| compound | symmetry | case | functional | remark | result | experimental value |
|---|---|---|---|---|---|---|
| InP₈N₁₄ | Pmm2 | - | HSE | - | calculated band gap Eg 4.37 eV | - |
| Ba₃VTe₅ | P6₃/mcm | - | r²SCAN | the magnetic order is undecided | site magnetic moment (max.) 2.28 Bohr magnetons; magnetization 0.09 T; absolute DOS spin polarization at EF 56 %; E(lowest non-FM order) − E(FM) 2 meV per magnetic atom | - |
| rutile-type BeF2 | P42/mnm | - | r²SCAN | - | calculated band gap Eg 10.24 eV | - |
| Ag2CuO4 | I41/a | - | r2SCAN+U | - | magnetic moment per atom 0.00 μB per atom | - |
| Bi₂Si₂O₇ | P2₁/c | - | r²SCAN | - | magnetic moment per atom 0.00 μB per atom | - |
| LiCu₂AlS₄ | I4̄ | - | r²SCAN | - | ΔEf -0.78 eV per atom | - |
| Cd₂SnSiAs₄ | I4̄ | - | HSE06 with spin-orbit coupling where it matters, at 300 K | - | m*_DOS,h (HSE06) 0.46 m_e | - |
| Zr6TiN6H2 | R-3m | - | r²SCAN | - | volume 11.1 Å3/atom | - |
| BaNbO₂N | Pmc2₁ | - | r2SCANh | - | magnetic moment per atom 0.00 μB per atom | - |
| Ba₆CoSc₂Ta₃O₁₈ | R3̄m | - | QSGW | - | lowest direct quasiparticle bandgap at the QSGW level 5.07 eV | - |
| Pd₃AuBi₈ | R3̄ | - | r2SCAN+rVV10 | - | volume 26.0 Å3/atom | - |
| zirconium carbosulfide MAX phase(101̄2) surface | - | - | r²SCAN | - | vacuum work function 3.23 eV | - |
| rock-salt lutetium monotelluride | Fm3̄m | - | GGA-PBEsol | - | volume 26.3 Å3/atom | volume 26.48 Å³/atom (diffraction) |
| Sr3Mg3Pt5TiO18 | P312 | temperature: 300 | r²SCAN | - | c-axis κ_lat at 300 K from first-principles Boltzmann transport (r²SCAN) 1.81 W m⁻¹ K⁻¹ | - |
| dinitrogen monoxide (N₂O) | Pnma | - | HSE | - | calculated smallest direct gap 7.64 eV | - |
| KAu₅ | P6/mmm | - | r²SCAN | - | r2SCAN resistivity of a square wire of width 8 nm at 300 K 18.6 μΩ-cm | - |
| spinel magnesium cobaltite | - | temperature: 300 | r²SCAN | - | largest principal value of the r2SCAN BTE lattice thermal conductivity tensor at 300 K 64.22 W m⁻¹ K⁻¹; Tr(κL)/3 of the isotopically pure material at 300 K (BTE, r2SCAN functional) 64.98 W m⁻¹ K⁻¹; 4-phonon to total scattering rate ratio for heat-carrying modes (phonon BTE, r2SCAN, 300 K) 2.0 %; phonon mean-free-path at a normalised accumulated thermal conductivity of 0.5 at 300 K (Peierls–Boltzmann equation, r²SCAN) 199.3 nm; κph,a (300 K, r2SCAN BTE) 64.22 W m⁻¹ K⁻¹; lattice thermal conductivity along the b axis at 300 K (BTE, r2SCAN) 64.22 W m⁻¹ K⁻¹ | - |
| BeAl₂SiO₆ | Pnma | - | Boltzmann equation in r2SCAN | - | r2SCAN BTE coherent share of κ_lat at 300 K 5.01 %; highest-to-lowest directional ratio of lattice thermal conductivity κl at 300 K obtained by solving the BTE with r2SCAN force constants 1.34; lowest directional κL at 300 K (r2SCAN) 15.7 W m⁻¹ K⁻¹; ⟨Γ/ω⟩ (phonon BTE, r2SCAN, 300 K) 0.76 %; Tr(κL)/3 at 300 K from DFT (r2SCAN) and the Boltzmann transport equation 17.55 W m⁻¹ K⁻¹ | - |
| honeycomb-ordered Na₃Ni₂SbO₆ | - | - | r2SCAN+U | - | ρ 5.17 g/cm^3; formation energy ΔEcp relative to the most competing phases -49 meV atom⁻¹ | - |
| SrSn2S3 | Imm2 | - | HSE | - | calculated band gap Eg 0.72 eV | - |
| Sc3Ru4Sn | R3 | (11-20) surface | r²SCAN | - | surface energy 1.62 J/m² | - |
| Sr₂W₂O₇ | C2/c | temperature: 300 | Boltzmann equation in r2SCAN+U | - | r2SCAN+U average phonon linewidth-to-frequency ratio at 300 K 6.1 %; relative contribution of phonon coherences to the lattice thermal conductivity at 300 K (BTE, r2SCAN+U) 34.49 % | - |
| Ti7B10N2 | R-3m | - | r²SCAN | - | volume 8.7 Å3/atom | - |
| GaAl3N4 | P-43m | - | fully quasi-harmonic phonons in HSE06 (with r2SCAN's k-mesh correction) | - | HSE06 fully quasi-harmonic mean linear CTE at 300 K 3.1 ×10⁻⁶ K⁻¹ | - |